Computed values

formula, method, calculated band gap Eg [eV], measured
cubic perovskite LiTaO3, DD-RSH-CAM, 4.8, "LiTaO3 (R3c): band gap = 4.53 eV (powder, diffuse reflectance)"